| formula | space group | system | method | remark | result | experimental value |
|---|---|---|---|---|---|---|
| monoclinic Ag2SiSe3 | P2_1/c | -3.6% uniaxial strain along [010], other dimensions held | EV93 | - | theoretical energy band gap 1.29 eV | - |
| thortveitite-type Lu2Si2O7 | - | - | HSE06 | - | theoretical energy band gap 6.52 eV | optical gap 7.15 eV (10 K, exciton peak in synchrotron VUV luminescence excitation) |
| orthorhombic ZrAgInAl | Pmmm | - | PBEsol | - | electronic density of states near the Fermi level (within about 0.2 eV) 0.365 states/eV per atom; mean magnitude of the group velocity on the Fermi surface 5.839 10⁵ m/s; arithmetic mean of the Voigt and Reuss shear moduli 57.37 GPa; VRH Young's modulus 146.3 GPa; isotropically averaged Drude plasma energy 4.501 eV; bulk resistivity × MFP, directional mean 17.03 10⁻¹⁶ Ω m² | - |
| rhombohedral B6C | R-3m | - | SCAN+rVV10 | - | volume per atom 7.7 A^3/atom | B6C (Cmcm): volume 8.21 Å³/atom (diffraction) |
| hexagonal Ti2Sn | P-62m | - | HSE06 | - | formation energy -0.18 eV atom⁻¹ | - |
| Ba4TeSI2 | P2/m | - | r2SCAN+SOC | - | volume per atom 40.6 A^3/atom | - |
| monoclinic AuAlSSe | Pm | on the lattice of InAlSSe | vdW-DF-cx | - | electronic density of states near the Fermi level (within about 0.2 eV) 0.513 states/eV per atom | - |
| tetragonal NaLiMgSe2 | I-4m2 | - | TM | - | theoretical E_g^dir 2.368 eV | - |
| cubic MoMn2Al | Fm-3m | -3% biaxial strain in the (001) plane | MACE-MPA-0 (machine-learned potential) | - | softest optical mode frequency at q = 0 (negative if unstable) 194.8 cm-1 | - |
| MgSn3O4 | Pmm2 | - | rVV10 | - | volume per atom 18.5 A^3/atom | - |
| monoclinic Rb2KTlI4 | P2/m | - | N12 | - | softest optical mode frequency at q = 0 (negative if unstable) 20.23 cm-1 | - |
| triclinic K3H3Br2ClI3 | P1 | - | HSE06 | doubtful: it includes the strain energy of another functional's geometry | ΔH_mix relative to KHClI (Pm) and KHBrI (Pm) 0.066 meV atom⁻¹ | - |
| rhombohedral CaAl2TiO6 | R3 | - | r2SCAN+D3(BJ)-ATM | doubtful | CBM effective mass 5.21 m₀ | - |
| rhombohedral PbCd5S6 | R3 | on the lattice of PbCd5Se6 | PBEsol | without LO-TO splitting | highest Γ-point phonon frequency 251 cm-1 | - |
| tetragonal Ta2W2Co | I4/mmm | - | HSE06 | not the ground state | volume per atom 15.9 A^3/atom | - |
| cubic Sc3InS | Pm-3m | - | r2SCAN | - | a-axis length 4.805 Å; density 4.218 g/cm^3; average nearest-neighbor distance ⟨d_NN⟩ 2.601 Å | - |
| PbMgSeTe | R3m | - | HSE06 | - | theoretical energy band gap 0.89 eV | - |
| BaPbLu4O8 | Amm2 | -3% biaxial strain in the (001) plane | PBEsol | - | E(ε) − E(0) 18.79 meV atom⁻¹; ⟨σ_∥⟩ (tension positive) -7.148 GPa | - |
| CsAuMnTe2 | Cmme | on the lattice of CsAuHgTe2 | r2SCAN+rVV10 | - | net magnetic moment μ 1.00 Bohr magnetons per atom | - |
| SnSi8C | R3m | - | HSE06 | - | theoretical energy band gap 0.00 eV | - |
| orthorhombic MgSn5 | Cmmm | - | PET-OMat-S (machine-learned potential) | without LO-TO splitting | highest Γ-point phonon frequency 145 cm-1 | - |
| Fr2MoAgCl6 | Fm-3m | on the lattice of Fr2MoAgBr6 | HSE06 | - | softest optical mode frequency at q = 0 (negative if unstable) -42.11 cm-1 | - |
| trigonal Ca3SeTe2 | P-3m1 | - | r2SCAN | - | CBM effective mass 0.38 m₀ | - |
| hexagonal Nb4B2SnTe | P-6m2 | -1.2% uniaxial strain along [11-20] | r2SCAN | - | mean transverse normal strain 0.337 % | - |